Computed values

formula  symmetry  case  method  remark  result  observed
CoFe5  Cmmm  (010) facet, film thickness 4.0 Å  PBE  -  total magnetic moment per atom 2.54 μB per atom  -
ordered Mg0.5Zn0.5O  R-3m  (11-20) facet, film thickness 7.6 Å  PBE  -  calculated band gap 0.64 eV  Mg0.5Zn0.5O (alloy, P63mc): band gap = 4.5 eV (film)
ordered Mg0.75Zn0.25F2  Pmmm  Al atom occupying a Mg lattice site (site 3 of 3), 1 out of 9  r2SCAN  -  calculated largest energy gap near the Fermi level 5.514 eV; calculated electronic gap between occupied and empty levels 0.000 eV  -
CoNi2Si6  I4/mmm  (100) surface, 5.7 Å film  PW91  -  DOS within ~0.2 eV of EF 0.501 states/eV per atom  -
elemental silicon (Si)  P-1  substitutional B dopant (site 2 of 4), 1 out of 32  SCAN  doubtful: it includes the strain energy of another functional's geometry  substitutional energy 1.27 eV  -
rock salt lead monoselenide  -  In atom occupying a Pb lattice site, 1 out of 16  PBEsol  -  cell parameter a 6.092 angstrom; average bond length at the dopant site (6 nearest neighbors) 2.983 angstrom; ΔV/V (per-atom volumes) -0.799 %  -
CaY2Te4  P2/m  -  PBEsol  -  atomic volume 33.3 A^3/atom  -
SnSSe  -  sheet  HSE06  doubtful  electron affinity χ 4.83 eV  -
I6PbSn  R3  2D slab, 1 ML  rev-vdW-DF2  -  electron affinity χ 5.60 eV  -
YScInN3  I4mm  (110) surface, 4.7 Å film  PBEsol  -  calculated band gap 0.60 eV  -
ordered PtSe1.75Te0.25  Cm  -  optB88-vdW  -  DOS within ~0.4 eV of EF 0.263 states/eV per atom  -
MoO2V  P-3m1  -  PBE  doubtful  formation energy per atom -1.28 eV per atom  -
zinc monosulfide (ZnS)  P42/mnm  neutral H interstitial, 32 atoms per supercell  LAK  -  total spin moment per cell 1 μB; maximum atom-resolved spin moment 0.262 μB  -
NbS2Se2W  P-6m2  neutral S vacancy defect, 24 atoms per supercell  optB88-vdW  -  DOS within ~0.4 eV of EF 0.491 states/eV per atom  -
Ta6CN2  P-31m  -  PET-OMat-S (machine-learned potential)  -  formation energy per atom -0.83 eV per atom  -
CoNiO5Sr2  P4/mmm  -  WC  -  total magnetic moment per atom 0.44 μB per atom  -